Calculated properties

Formula & Space group & System & Theory & Volume [Å³ per atom] & measured \\
\hline
MgCd3SeTe2S & Pm & - & HSE06 hybrid DFT & 30.6 & - \\
Mg3RhGa2 & Immm & +2% uniaxial strain along [100] & r²SCAN+SOC & 17.9 & - \\
Rb2ZnCl4 & I4/mmm & - & PET-MAD-S 1.6 (machine-learned potential) & 28.3 & Rb2ZnCl4 (Pnma): volume 29.95 Å³/atom (diffraction) \\
hexagonal diamond Si & - & biaxial ε$_∥$ = +1%, (11$\bar{2}$0) plane & SCC-DFTB (tight binding) & 20.7 & unstrained Si (Fd-3m): volume 20.02 Å³/atom (298 K, diffraction) \\
ordered In$_{0.25}$Al$_{0.75}$Sb$_{0.5}$P$_{0.5}$ & No. 156 & - & revTPSS & 26.1 & - \\
KInO2 & P63/mmc & - & optPBE-vdW & 15.1 & - \\
SrMg$_2$N$_2$ & No. 164 & - & DFT (PBEsol) & 14.3 & - \\
Cs$_2$PtF$_6$ & No. 225 & - & DFT-LDA & 18.1 & - \\
TaNb$_2$N$_3$ & No. 123 & - & PET-OMAD-S (machine-learned potential) & 12.5 & - \\
BeZnSeTe & No. 156 & at 1.5 GPa & DFT (PBEsol) & 21.7 & - \\
InAl$_7$N$_5$As$_3$ & No. 6 & - & HSEsol & 14.6 & - \\
chalcopyrite AgGaS$_2$ & No. 122 & - & DFT-LDA & 20.3 & volume 21.15 Å³/atom (diffraction) \\
Mg3ZnGe4As8 & P1 & - & PET-OMat-S (machine-learned potential) & 25.1 & - \\
In6As2PSb3 & C2/m & - & HISS & 24.7 & - \\
TlCdInI$_6$ & No. 149 & - & r²SCAN+rVV10 & 41.2 & - \\
BaSrBiI & No. 160 & - & DFT (PBEsol) & 42.1 & - \\
Pb$_3$ZnSe$_2$Te$_2$ & No. 160 & - & r2SCAN meta-GGA & 30.5 & - \\
Sc$_3$Al & No. 139 & - & DFT (PBEsol) & 21.0 & - \\
Mo$_2$AlRh & No. 65 & - & HISS & 14.4 & - \\
TiO$_2$ & No. 33 & - & DFT (PBEsol) & 24.1 & TiO2 (P42/mnm): volume 10.38 Å³/atom (diffraction) \\
Sc$_2$Se & No. 186 & - & DFT (PBEsol) & 21.8 & - \\
RuCuGa$_2$ & No. 225 & - & MS-B86bl & 13.4 & - \\
CsSrSb & No. 129 & - & r2SCAN meta-GGA & 48.6 & - \\
Ga$_2$Al$_2$PBi$_3$ & No. 156 & - & r2SCAN meta-GGA & 28.8 & - \\
β-AgAlO$_2$ & - & - & DFT-LDA & 12.1 & volume 12.73 Å³/atom (diffraction) \\
ordered GaTe$_{0.5}$S$_{0.5}$ & No. 186 & biaxial ε$_∥$ = +2.4%, (0001) plane & MACE-MPA-0+D3(BJ) (machine-learned potential) & 26.7 & - \\
ordered PbGe$_{0.25}$Sn$_{0.75}$ & No. 38 & biaxial ε$_∥$ = -2.4%, (010) plane & PET-MAD-S 1.6 (machine-learned potential) & 35.7 & - \\
Sc$_2$O$_2$S & No. 164 & under uniaxial strain of -4.5% in the [0001] direction & r2SCAN meta-GGA & 13.4 & unstrained Sc2O2S (P63/mmc): volume 13.43 Å³/atom (diffraction) \\
Ti$_5$Mo & No. 65 & - & r2SCAN meta-GGA & 16.9 & - \\
KLi$_2$F$_3$ & No. 71 & biaxial ε$_∥$ = +1.6%, (010) plane & HISS & 11.7 & - \\
ScNi2P2 & I4/mmm & - & DFT (PBEsol) & 12.7 & - \\
Heusler TaCo$_2$Al & - & biaxial ε$_∥$ = -2.25%, (001) plane & EAM (force field) & 13.9 & - \\